DFT results

Ba2Cu [I4/mmm]; r2SCAN+rVV10; bare intraband plasma frequency ħω_p: 3.35 eV; smallest eigenvalue of the unscreened plasma frequency tensor: 3.03 eV; energy of the lowest plasmon mode: 7.56 eV; −Re(ε)/Im(ε) at a wavelength of 633 nm: 0.53; solar-weighted absorptance of an optically thick sample: 45 %; T_lum (film thickness 10 nm): 52 %
PdCsSe [C2/m]; r2SCAN+rVV10; mean atomic volume: 31.2 Å3/atom
Al3AgLa [I-4m2]; DFT-r2SCAN; partial DOS of La 5d states at EF per eV and La atom: 0.56; partial DOS of La 4f states at EF per eV and La atom: 0.056; partial DOS of Ag 4d states at EF per eV and Ag atom: 0.047; partial DOS of Al 3p states at EF per eV and Al atom: 0.20
SnNb3Ta4 [P4/mmm]; DFT-r2SCAN; R at λ = 450 nm: 49 %; R at λ = 550 nm: 53 %; R at λ = 633 nm: 60 %; R at λ = 650 nm: 61 %
K2Ca2(SO4)3 [P213]; DFT-r2SCAN; mean atomic volume: 15.2 Å3/atom
MgLiCl3 [C2/m]; DFT-r2SCAN; distance between the nearest magnesium and chlorine atoms: 2.49 angstrom; distance between the nearest lithium and chlorine atoms: 2.52 angstrom
URa2O3N [Immm]; DFT-r2SCAN (remark: One compound that might be among its lowest competing phases, Ra17U11O42 (structure by analogy, space group P-1, with 70 atoms in its primitive cell), went uncalculated, so the energy above the hull may be too low); energy above the ground-state hull: 0.0 meV per atom
cubic CaZrF6 [Fm-3m]; r2SCAN + spin-orbit coupling; VB split-off energy: 0.032 eV; spin splitting of the valence band: 0.00 meV; valence-band spin-splitting strength αv: 0.00 eV Å; conduction-band split-off energy: 0.099 eV; conduction-band spin splitting Δc: 0.00 meV
MgCe2N2Se2 [C2/m]; r2SCAN shifted to the HSE06 gap; refractive index nearly perpendicular to (100) at a wavelength of 589 nm: 3.80; n(589 nm) at 5° from c: 4.03; refractive index at 589 nm for light polarized along b: 4.10
TaFeSr2O6 [Fm-3m]; DFT-HSE06; calculated band gap: 3.66 eV; vs lab value: TaFeSr2O6 (alloy, Pnma): band gap = 2.08 eV (nanostructure, diffuse reflectance)
Cm2Cl5 [C2/c]; DFT-r2SCAN; magnitude of the Cm spin magnetic moment with spin-orbit coupling: 6.12 μB; total ms (with SOC): 12.67 μB per formula unit
CeB4 [P4/mbm]; DFT-r2SCAN; bare intraband plasma frequency ħω_p: 2.88 eV; smallest eigenvalue of the unscreened plasma frequency tensor: 2.51 eV; energy of the lowest plasmon mode: 17.60 eV; solar-weighted absorptance of an optically thick sample: 49 %; T_lum (film thickness 10 nm): 18 %; spectral width of the hyperbolic regime: 0.00 eV